{"compound": "D03 Fe3Al", "method": "DFT (PBEsol)", "density of states within about 0.2 eV of the Fermi energy [states/eV per atom]": 0.885, "Fermi-surface average of vF [10⁵ m/s]": 2.530, "spin polarization around the Fermi energy [%]": -45.45, "max. atomic spin moment ms [Bohr magnetons]": 2.373, "experimental value": "ordered moment 2.14 μB (D03, for Fe, the other Fe site, not Fe1)"}
{"compound": "rock-salt AgCl", "system": "(110) biaxial strain, ε = -1.5%", "method": "vdW-DF", "theoretical smallest valence-to-conduction band gap at the same k-point [eV]": 3.030, "experimental value": "unstrained AgCl (Fm-3m): smallest direct gap 5.15 eV"}
{"compound": "GaTe", "system": "sheet, +1% biaxial strain in its plane", "method": "DFT (PBE)", "electron affinity [eV]": 3.55}
{"compound": "Ta2VOs", "space_group": "Fm-3m", "method": "PET-OMat-S (machine-learned potential)", "volume per atom [Å³/atom]": 15.9}
{"compound": "anatase TiO2", "space_group": "I41/amd", "system": "(001) plane strained biaxially by +3%, remaining dimensions unchanged", "method": "DFT (PBEsol)", "average nearest-neighbor distance [Å]": 1.983, "minimum distance from O to its nearest neighbors [Å]": 1.983, "longest O–X distance (X = first-shell neighbor) [Å]": 1.986}
{"compound": "BaLiTeF", "space_group": "P4/nmm", "method": "DFT-LDA", "C13 [GPa]": 34.09, "C33 [GPa]": 46.64, "C44 [GPa]": 33.72, "Hill-averaged Poisson ratio": 0.262, "longitudinal wave speed cL in a polycrystal [km/s]": 3.779, "S-wave velocity of the polycrystalline material [km/s]": 2.146}
{"compound": "rock-salt CdTe", "space_group": "Fm-3m", "method": "CHGNet 0.3.0 (machine-learned potential)", "volume per atom [Å³/atom]": 28.9, "experimental value": "CdTe (F-43m): volume 34.01 Å³/atom (diffraction)"}
{"compound": "Na2SrGeS4", "space_group": "I-42m", "system": "-3% [001] uniaxial strain", "method": "HSE06@PBE", "theoretical band gap [eV]": 3.70, "experimental value": "unstrained Na2SrGeS4 (R3c): band gap 3.8 eV (powder, optical absorption edge)"}